Computed values

With r2SCAN+D3(BJ), we obtain for ordered Hf0.5Zr0.5GeO4 (I-4m2) a formation energy from the elements of -2.8 eV per atom. With DFT-r2SCAN, we obtain for TiAuZnSi (Pmmm) (remark: without LO-TO splitting) a highest phonon wavenumber at q = 0 (without LO–TO splitting) of 326 cm⁻¹. With DFT (LDA), we obtain for NaCl-type mercury monoxide a mean atomic volume of 14 Å³ per atom. Measurements on HgO (Imm2) find a volume of 16.13 Å³/atom (diffraction). Calculations on CsLuO2 (R-3m) with DFT-PBEsol yield a bulk modulus of 92 GPa. Calculations on AuPt (P-6m2) with DFT (LDA) yield an electronic DOS in a window of about ±0.2 eV centered on the Fermi energy of 1.310 states/eV per atom and a mean magnitude of the group velocity on the Fermi surface of 3.027 10⁵ m/s. With DFT-r2SCAN, we obtain for B7P2As3Sb2 (R3m) a formation energy from the elements of 0.0 eV per atom. With PET-OMat-S (machine-learned potential), we obtain for Ta2NbCo6Cu3 (Immm) a bulk modulus of 208 GPa. Calculations on RuPtAgAl (F-43m) with DFT-HSE06 (remark: without LO-TO splitting) yield a highest phonon wavenumber at q = 0 (without LO–TO splitting) of 250 cm⁻¹.